DFT results

In$_{3}$Ga$_{3}$P$_{5}$As (P3m1, no. 156) by GFN1-xTB (tight binding) => C$_{44}$ 20.88 GPa
Ba$_{2}$LaSbO$_{6}$ (C2/m, no. 12), at 6 gigapascals by PW91 => mean atomic volume 16.0 Å3/atom
Th$_{2}$BiN$_{2}$ (I4/mmm, no. 139), at 1 gigapascals by SCAN => mean atomic volume 22.8 Å3/atom [measured: Th2BiN2 (I4/mmm) at ambient pressure: volume 22.62 Å³/atom (diffraction)]
HfZrCoP (P2$_{1}$/m, no. 11), under uniaxial strain of -2.25% in the [100] direction by PBE => unit-cell parameter a 5.112 Å, unit-cell parameter b 3.650 Å, c lattice constant 7.397 Å, mass per unit volume 9.172 g/cc, mean distance to the closest neighbouring atom 2.486 Å, minimum first-shell distance around Zr 2.667 Å
BaAl2B2O7 (R32), +3% biaxial strain in the (0001) plane by r2SCAN => average electron effective mass 0.55 m₀
Ti$_{6}$ZnSn (P-6m2, no. 187), biaxial ε$_{∥}$ = +1%, (11-20) plane by PBEsol => E$_{strained}$ − E$_{unstrained}$ 1.759 meV atom⁻¹, half-trace of the in-plane stress tensor (compression negative) 2.092 GPa
Pb2ZrTiO6 (Pmm2) by r2SCAN (remark: doubtful) => directional harmonic mean hole mass ⟨1/m$_{h}$*⟩⁻¹ 0.558 m₀
MgGaAlSe$_{4}$ (I-4, no. 82), at 2 gigapascals by AM05 => mean atomic volume 24.2 Å3/atom
perovskite-type RbNbO3 (Amm2), -1.2% uniaxial strain along [001] by PET-OMat-S (machine-learned potential) => mean atomic volume 14.5 Å3/atom [measured: unstrained RbNbO3 (Amm2): volume 13.63 Å³/atom (300 K, diffraction)]
Hf$_{2}$NbTiO$_{8}$ (P-42m, no. 111), biaxial ε$_{∥}$ = +0.75%, (001) plane by SevenNet-0 (machine-learned potential) => mean atomic volume 11.0 Å3/atom
BAl2NP2 (P3m1) by PET-MAD-S 1.6+D3(BJ) (machine-learned potential) => lowest q = 0 optical phonon frequency ν$_{opt}$ (minus sign if imaginary) 102.3 1/cm
GaSb by PBE+D3 => Hill-averaged shear modulus G$_{H}$ 30.27 GPa, Young's modulus (Voigt–Reuss–Hill average) 75.03 GPa, C$_{11}$ 75.71 GPa, C$_{12}$ 34.11 GPa, C$_{44}$ 38.92 GPa, Poisson's ratio (Voigt–Reuss–Hill average) 0.239 [measured: shear modulus 35.4 GPa (zincblende, isotropic polycrystal average), Young's modulus 88 GPa (zincblende, isotropic polycrystal average), C11 88.38 GPa (zinc blende, 300 K), C12 40.23 GPa (single crystal, 300 K), C44 43.22 GPa (cubic), Poisson's ratio 0.3 (sphalerite)]
TaNb$_{3}$N$_{4}$ (R-3m, no. 166), at 7.5 gigapascals by r2SCAN => electronic DOS in a window of about ±0.2 eV centered on the Fermi energy 0.426 states/eV per atom
SiC (P63/mmc) by PBE (remark: doubtful: it includes the strain energy of another functional's geometry) => energy relative to the R3m phase 791.0 meV atom⁻¹
Pb$_{7}$S$_{4}$Se$_{3}$ (R-3m, no. 166), R-3m ordering, 29% unlike pairs by PET-OMat-S (machine-learned potential) => mean atomic volume 28.3 Å3/atom
VSn$_{2}$Se$_{6}$ (P-3m1, no. 164), +3.38% shear deformation between [1-100] and [0001] by vdW-DF-C09 => electronic DOS in a window of about ±0.2 eV centered on the Fermi energy 0.381 states/eV per atom, near-E$_{F}$ spin polarization 70.38 %, largest on-site spin moment 1.455 μ_B